First-principles data

LDA (VWN) gives 2H-NbS2 in P63/mmc a density of states within about 0.2 eV of the Fermi energy of 0.923 states/eV per atom. rev-vdW-DF2 predicts that TaTiPtSe₆ in Cm, no. 8 (remark: doubtful: this method may have relaxed the cell to another structure than the given one) has an average volume per atom of 22 Å³ per atom. r2SCAN+rVV10 gives Co₂Fe₅Ni₅ in C2/m, no. 12 a density of states within about 0.4 eV of the Fermi energy of 0.648 states/eV per atom, a spin polarization around the Fermi energy of -58.60 % and a maximum atom-resolved spin moment of 3.039 μB. DFT (PBEsol) predicts that Sr2CaIrSe6 in P21/c (remark: without LO-TO splitting) has a highest optical phonon frequency at Γ of 255 cm-1. DFT (PBEsol) predicts that RbCaClBr₂ in Cmcm, no. 63 has a transverse elastic wave velocity in the polycrystal of 1.771 km/s and a Debye temperature derived from elastic moduli of 186.6 K. DFT (r2SCAN) gives TaNb₃As₂N₂ in Cm, no. 8 (at 4.5 GPa) an a of 11.32 angstrom, a unit-cell parameter b of 3.104 angstrom, a cell length c of 6.528 angstrom, a theoretical density of 9.582 g/cm3, a ⟨dNN⟩ of 2.333 angstrom and a shortest N–neighbor distance in the first coordination shell of 2.235 angstrom. DFT (PBEsol) predicts that SrSiS₃ in Pm3̄m, no. 221 has an isotropic Poisson ratio (VRH) of 0.268, a vL (polycrystal) of 6.117 km/s, a transverse elastic wave velocity in the polycrystal of 3.444 km/s and a Debye temperature derived from elastic moduli of 422.5 K. MS-PBEl predicts that VWB₄ in Pmmm, no. 47 (+2% uniaxial strain along [100], other dimensions held) has a theoretical VBM–CBM gap of 0.0 eV. HISS predicts that C10H8N2S in P-1 (at 3 GPa) has an electron effective mass of 2.16 m0. DFT (r2SCAN) gives SnGeO4 in Cmmm (-1.2% biaxial strain in the (100) plane) an electron effective mass of 0.23 m0. WC predicts that Rb₃CrTe₄ in I4̄3m, no. 217 has a theoretical VBM–CBM gap of 0.0 eV. DFT (PBEsol) gives Pb₃ZnS₄ in P4/mmm, no. 123 an average volume per atom of 24 Å³ per atom. MS0 gives La₄PtSeS₂ in Imma, no. 74 (Imma order with 62% unlike pairs) a theoretical VBM–CBM gap of 0.0 eV. SevenNet-l3i5+D3(BJ) (machine-learned potential) gives wurtzite copper hydride (-1.2% biaxial strain in the (0001) plane) an average volume per atom of 8 Å³ per atom. As measured, unstrained CuH (P63mc) has a volume of 8.36 Å³/atom (diffraction). mBEEF gives NbMo₅N₃ in P3m1, no. 156 (remark: doubtful: it includes the strain energy of another functional's geometry) a formation energy per atom of -0.3 eV per atom. vdW-DF gives Rh₂Pt₂Cu₃ in C2/m, no. 12 a density of states within about 0.2 eV of the Fermi energy of 1.041 states/eV per atom.